Simulation summary

We ran revPBE on Ti3HfCP3 [R3m] and found that its V/N is 15 Å^3/atom. When trigonal As$_5$Ga$_2$In$_4$P [P3m1] (4.5 GPa) is calculated with LDA, the V/N is 24 Å^3/atom. We ran PET-OMAD-S+D3(BJ) (machine-learned potential) on orthorhombic AlIO [Pmmn] and found that its V/N is 18 Å^3/atom. When hexagonal Zr-In-Ga compound Zr$_3$In$_2$Ga$_3$ [P-6m2] is calculated with LDA, the V/N is 20 Å^3/atom. We ran PBE on tetragonal Y-Co-Ga compound Y$_2$CoGa$_8$ [P4/mmm] (uniaxial strain ∥ [001]: +1%) and found that its V/N is 18 Å^3/atom. When orthorhombic indium gallium nitride InGaN$_2$ [Pmc2$_1$] (uniaxial strain ∥ [010]: -0.75%) is calculated with GFN1-xTB (tight binding), the V/N is 15 Å^3/atom. When Cd7ZnS4Te4 [R3m] (+2% uniaxial strain along [0001]) is calculated with PBE, the V/N is 30 Å^3/atom. When CuAu-ordered Ga2SbAs [P-4m2] (-0.8% biaxial strain in the (100) plane) is calculated with optB88-vdW, the V/N is 27 Å^3/atom. When YSc2InN4 [P2/m] (+0.5% uniaxial strain along [001]) is calculated with PET-MAD-S 1.6 (machine-learned potential), the V/N is 13 Å^3/atom. We ran PBEsol on orthorhombic yttrium indium aluminum nitride YInAl$_2$N$_4$ [Pmmm] and found that its V/N is 11 Å^3/atom. When tetragonal gallium aluminum antimonide GaAlSb$_2$ [P-4m2] is calculated with PBE+D3(BJ), the V/N is 29 Å^3/atom. We ran LDA on rhombohedral lanthanum lutetium aluminum oxide La$_2$LuAlO$_6$ [R-3] and found that its V/N is 12 Å^3/atom. We ran rigid-ion Morse (force field) on TiSi2O6 [C2] (+1.6% biaxial strain in the (001) plane) and found that its V/N is 15 Å^3/atom. When Fe (Im-3m) is measured, the volume is 11.76 Å³/atom (298 K, diffraction). When bcc Fe [Im-3m] is calculated with BLYP, the V/N is 12 Å^3/atom. We ran LDA on monoclinic Al$_3$B$_5$Sb$_8$ [Pm] and found that its V/N is 21 Å^3/atom. When WP (Pnma) at ambient pressure is measured, the volume is 14.39 Å³/atom (diffraction). We ran PET-OMat-S (machine-learned potential) on cubic tungsten phosphide WP [F-43m] (10 GPa) and found that its V/N is 19 Å^3/atom.